DD-RSH-CAM run on Cs4AuBr3 (space group Cmmm), neutral Au vacancy, 32-atom cell finished: calculated widest DOS gap near the Fermi level EF = 3.055 eV, calculated E_gap (HOMO-LUMO) = 1.836 eV, total spin magnetic moment of the cell = 1 Bohr magnetons, maximum site-projected spin moment = 0.021 Bohr magnetons
HSE12s run on pyrite-type GeN2 (space group Pa-3), C substituting for Ge, 1 in 16 finished: calculated widest DOS gap near the Fermi level EF = 1.895 eV, calculated E_gap (HOMO-LUMO) = 1.840 eV
DFT-PBEsol run on MgH6Cu3O6Cl2 (space group P-3m1), F substitutional on O, 1 out of 18 (remark: doubtful) finished: calculated widest DOS gap near the Fermi level EF = 1.411 eV
hybrid DFT (HSE06) run on Na2YInI6 (space group R3), Hg substituting for Na (site 2 of 2), 1 in 6 finished: calculated widest DOS gap near the Fermi level EF = 1.916 eV, calculated E_gap (HOMO-LUMO) = 0.727 eV, total spin magnetic moment of the cell = 1 Bohr magnetons, maximum site-projected spin moment = 0.445 Bohr magnetons
hybrid DFT (HSE06) run on indium gallium aluminum antimonide (InGa2AlSb4) (space group I-42m), neutral H in an interstitial position, cell size N_atoms = 32 finished: calculated widest DOS gap near the Fermi level EF = 0.490 eV, calculated E_gap (HOMO-LUMO) = 0.000 eV
hybrid DFT (HSE06) run on palladium lead fluoride (PdPbF6) (space group R-3m) finished: calculated widest DOS gap near the Fermi level EF = 3.210 eV, calculated E_gap (HOMO-LUMO) = 3.210 eV
hybrid DFT (HSE06) run on barium titanium oxide (Ba2Ti13O22) (space group Cmce), C substitutional on O (site 5 of 7), 1 out of 44 finished: calculated widest DOS gap near the Fermi level EF = 0.345 eV, calculated E_gap (HOMO-LUMO) = 0.345 eV
hybrid DFT (HSE06) run on Sc2CdSnO6 (space group R3) finished: calculated widest DOS gap near the Fermi level EF = 4.314 eV, calculated E_gap (HOMO-LUMO) = 4.314 eV
DFT (r2SCAN) run on cadmium zinc oxide (CdZnO2) (space group Cm), In substitutional on Cd (site 4 of 4), 1 out of 8 finished: calculated widest DOS gap near the Fermi level EF = 0.214 eV, calculated E_gap (HOMO-LUMO) = 0.000 eV
DD-RSH-CAM run on CuC2N3 (space group Cmcm), As substitutional on Cu, 1 out of 6 (remark: doubtful) finished: calculated widest DOS gap near the Fermi level EF = 2.018 eV, calculated E_gap (HOMO-LUMO) = 2.018 eV
hybrid DFT (HSE06) run on Mg2HfSnO6 (space group R3), neutral Mg vacancy (site 2 of 2), 40-atom cell finished: calculated widest DOS gap near the Fermi level EF = 4.229 eV, calculated E_gap (HOMO-LUMO) = 0.754 eV, total spin magnetic moment of the cell = 2 Bohr magnetons, maximum site-projected spin moment = 0.380 Bohr magnetons
optB86b-vdW run on GeBi2Te4 (space group R-3m), Si substitutional on Bi, 1 out of 8 finished: calculated widest DOS gap near the Fermi level EF = 0.420 eV, calculated E_gap (HOMO-LUMO) = 0.000 eV; vs lab value: undoped GeBi2Te4 (R-3m): band gap = 0.2 eV (0 K)
hybrid DFT (HSE06) run on RuSi4P4 (space group P1), Pb substituting for P (site 2 of 4), 1 in 16 finished: calculated widest DOS gap near the Fermi level EF = 0.917 eV, calculated E_gap (HOMO-LUMO) = 0.341 eV, total spin magnetic moment of the cell = 1 Bohr magnetons, maximum site-projected spin moment = 0.191 Bohr magnetons; vs lab value: undoped RuSi4P4 (P1): band gap = 1.9 eV (powder, diffuse reflectance)
HISS run on Cd2Zn2S3Se (space group R3m), neutral Cd vacancy (site 1 of 2), 32-atom cell finished: calculated widest DOS gap near the Fermi level EF = 2.188 eV, calculated E_gap (HOMO-LUMO) = 0.000 eV, total spin magnetic moment of the cell = 2 Bohr magnetons, maximum site-projected spin moment = 0.392 Bohr magnetons
hybrid DFT (HSE06) run on Tl2ZnI4 (space group P21), neutral I vacancy (site 2 of 4), 28-atom cell finished: calculated widest DOS gap near the Fermi level EF = 3.173 eV, calculated E_gap (HOMO-LUMO) = 0.000 eV
r²SCAN0 run on beryllium gallium aluminum telluride (BeGaAlTe4) (space group I-4), neutral Te vacancy, cell size N_atoms = 35 finished: calculated widest DOS gap near the Fermi level EF = 2.438 eV, calculated E_gap (HOMO-LUMO) = 2.438 eV
DFT (r2SCAN) run on Ga8P5As3 (space group R3m), neutral Ga antisite on the P site (site 2 of 5), cell size N_atoms = 48 (remark: doubtful: the moment doesn't fit the electron count, so bands are partly filled on this k-mesh) finished: calculated widest DOS gap near the Fermi level EF = 0.710 eV, calculated E_gap (HOMO-LUMO) = 0.000 eV
SCAN+rVV10 run on Ca4LaB3O10 (space group Cm), Cl substitutional on O (site 2 of 6), 1 out of 20 finished: calculated widest DOS gap near the Fermi level EF = 2.305 eV, calculated E_gap (HOMO-LUMO) = 1.623 eV
M06-SX run on fergusonite YNbO4 finished: calculated widest DOS gap near the Fermi level EF = 5.860 eV, calculated E_gap (HOMO-LUMO) = 5.860 eV; vs lab value: band gap = 4.55 eV (monoclinic fergusonite, powder, UV-vis diffuse reflectance)
hybrid DFT (HSE06) run on scandium sulfide (Sc2S3) (space group C2/c) finished: calculated widest DOS gap near the Fermi level EF = 1.941 eV, calculated E_gap (HOMO-LUMO) = 1.941 eV; vs lab value: Sc2S3 (Fddd): band gap = 2.8 eV
TASK run on YAlN2 (space group P-4m2), Sn substituting for Al, 1 in 8 finished: calculated widest DOS gap near the Fermi level EF = 1.422 eV, calculated E_gap (HOMO-LUMO) = 0.000 eV
PBEsol+U run on MgZn5S3Se3 (space group Cm), P substitutional on S (next to 2 Mg and 2 Zn), doped with 11.1% phosphorus finished: calculated widest DOS gap near the Fermi level EF = 1.672 eV, calculated E_gap (HOMO-LUMO) = 0.000 eV
HISS run on Rb2TeO2F4 (space group I4/m) finished: calculated widest DOS gap near the Fermi level EF = 6.632 eV, calculated E_gap (HOMO-LUMO) = 6.632 eV
evGW0@r²SCAN run on Ba3SiO5 (space group I4/mcm), Bi substitutional on Ba (10-fold site), 1 out of 12 finished: calculated widest DOS gap near the Fermi level EF = 2.648 eV, calculated E_gap (HOMO-LUMO) = 2.648 eV